First-principles data

According to GGA-PBEsol, an isolated sheet of Bi₃SbTe₆ (+1% uniaxial strain along a shortest lattice vector) has an energy difference ΔE with respect to the unstrained lattice of 0.473 meV per atom and a 2D uniaxial stress σ (positive in tension) of 0.527 N/m.

According to SevenNet-0 (machine-learned potential), calcium zirconate (P4mm) (remark: doubtful: the cell is unstable against strain in DFT) has a single-crystal elastic constant C11 of 200.9 GPa, a single-crystal elastic constant C12 of 48.05 GPa, a single-crystal elastic constant C13 of 75.92 GPa, a single-crystal elastic constant C33 of 62.07 GPa and a single-crystal elastic constant C44 of -22.85 GPa.

At the optB86b-vdW level, AgBSi (P6₃/mmc) (at 5 GPa) shows a volume per atom of 13.5 Å³ per atom.

At the PBE+U level, FeInSr₂O₅ (Ima2) shows a max. atomic spin moment m_s of 4.210 Bohr magnetons.

According to PET-OMat-S (machine-learned potential), baddeleyite-type hafnium oxide (+1.5% biaxial strain in the (001) plane) has a volume per atom of 11.9 Å³ per atom. As measured, unstrained HfO2 (P21/c) has a volume of 11.53 Å³/atom (diffraction).

At the MACE-MPA-0 (machine-learned potential) level, SnNiCe (Pnma) shows a total energy with respect to the P63/mmc structure of -60.45 meV per atom.

According to GGA-PBE, tin sesquioxide (Cmcm) (remark: doubtful: it includes the strain energy of another functional's geometry) has a formation energy from the elements of -1.37 eV/atom.

At the r²SCAN level, CdBaAsF (P4/nmm) (+3% uniaxial strain along [001], other dimensions held) shows a conduction-band effective mass of 0.26 m0.

According to LDA, Zr3Ge3N8 (C2) (+1% biaxial strain in the (100) plane, other dimensions held) has a conduction-band effective mass of 0.71 m0.

At the MACE-MPA-0 (machine-learned potential) level, NbTa₂K₃O₉ (P4/mmm) shows a formation energy from the elements of -2.74 eV/atom.

At the MACE-MPA-0 (machine-learned potential) level, CoPdSi₂ (P4/mmm) (remark: doubtful: it relaxed to a cell whose proportions differ from the given one's by over 8%) shows a polycrystalline shear modulus in the Voigt-Reuss-Hill approximation of 20.13 GPa, a VRH-averaged elastic modulus E of 58.77 GPa, a single-crystal elastic constant C11 of 331.3 GPa, a single-crystal elastic constant C12 of 194.3 GPa, a single-crystal elastic constant C13 of 207.1 GPa and a single-crystal elastic constant C33 of 331.8 GPa.

At the r²SCAN level, half-Heusler BiNiLu (F-43m) (remark: without LO-TO splitting) shows a maximum zone-center phonon frequency (no LO-TO splitting) of 178 cm⁻¹.